Calculated properties

MgCr2Te4 (space group Fd-3m), at 5 GPa / r2SCAN+rVV10 / K0: 76 GPa
NiCoIrAl3 (space group P4mm) / PET-OMat-S (machine-learned potential) / K0: 183 GPa
cubic Ta (space group Im-3m, No. 229) / GGA-PBE / K0: 196 GPa [measured: bulk modulus 205.7 GPa (isothermal, piston-cylinder compression)]
trigonal Ga3AlIn2N6 (space group P31m, No. 157) / GGA-PBEsol / K0: 169 GPa
L12 Ni3Ge / CHGNet 0.3.0 (machine-learned potential) / K0: 183 GPa
tetragonal NbAs (space group I41md, No. 109), on the lattice of NbP / GGA-PBEsol / K0: 271 GPa [measured: NbAs (tetragonal, I41md): bulk modulus 180 GPa (high-pressure XRD)]
trigonal AgCuPt (space group P3m1, No. 156) / PET-OMat-S (machine-learned potential) / K0: 151 GPa
rhombohedral LaYAlScO6 (space group R3, No. 146) / PW91 / K0: 122 GPa
wurtzite ZnO (space group P63mc, No. 186) / PW91 / K0: 134 GPa [measured: bulk modulus 143 GPa (hexagonal, 293 K, polycrystal average from single-crystal data)]
tetragonal LiLaRu2O6 (space group P4/mmm, No. 123) / SevenNet-l3i5 (machine-learned potential) / K0: 168 GPa
rock-salt InN / GFN1-xTB (tight binding) / K0: 124 GPa [measured: bulk modulus 170 GPa (rocksalt)]
antiperovskite Sr3SnO / SevenNet-l3i5 (machine-learned potential) / K0: 36 GPa
NaSb3O9 (space group P6/mmm) / PET-OMAD-S (machine-learned potential) / K0: 136 GPa
orthorhombic Pb4SnS5 (space group Immm, No. 71) / PET-OMAD-S (machine-learned potential) / K0: 53 GPa
hexagonal MgCu2HfO4 (space group P-6m2, No. 187) / PET-OMat-S (machine-learned potential) / K0: 132 GPa
LaSc2BO6 (space group R32) / MACE-MPA-0 (machine-learned potential) / K0: 116 GPa
TaNbTe8 (space group P422) / GGA-PBEsol / K0: 39 GPa
ilmenite-type MgSnO3 / rigid-ion Morse (force field) / K0: 150 GPa
L12 ScPd3 / PET-OMat-S (machine-learned potential) / K0: 141 GPa
cubic B4SbP3 (space group P-43m, No. 215) / GFN1-xTB (tight binding) / K0: 149 GPa
tetragonal SnMgS2 (space group I4mm, No. 107) / PBE+D3(BJ) / K0: 56 GPa
hexagonal ordered AlSe0.5S0.5 (space group P-6m2, No. 187) / LDA / K0: 34 GPa
ScInN2 (space group P3m1) / GGA-PBE / K0: 130 GPa
hexagonal NbC (space group P-6m2, No. 187), on the lattice of NbN / MACE-MPA-0 (machine-learned potential) / K0: 475 GPa [measured: unstrained NbC (Fm-3m): bulk modulus 296 GPa]
rhombohedral HfTaCSi (space group R3m, No. 160) / SevenNet-0 (machine-learned potential) / K0: 174 GPa
tetragonal CoCu2 (space group I4/mmm, No. 139) / MACE-MPA-0 (machine-learned potential) / K0: 147 GPa
TaMoCo4 (space group F-43m) / SevenNet-l3i5 (machine-learned potential) / K0: 226 GPa
cubic Na3PS4 (space group I-43m, No. 217) / LDA / K0: 33 GPa
β-BaZrP2O8 / PET-OMat-S (machine-learned potential) / K0: 63 GPa
orthorhombic ordered Ba0.5Sr0.5Al4 (space group Cmmm, No. 65) / MACE-MPA-0 (machine-learned potential) / K0: 55 GPa
trigonal Te (space group P3121) / SevenNet-0 (machine-learned potential) (remark: doubtful: it relaxed to a cell whose proportions differ from the given one's by over 8%) / K0: 3 GPa [measured: bulk modulus 23 GPa (298 K, isothermal)]
orthorhombic TaNb5N6 (space group Pmm2, No. 25) / PET-OMat-S (machine-learned potential) / K0: 321 GPa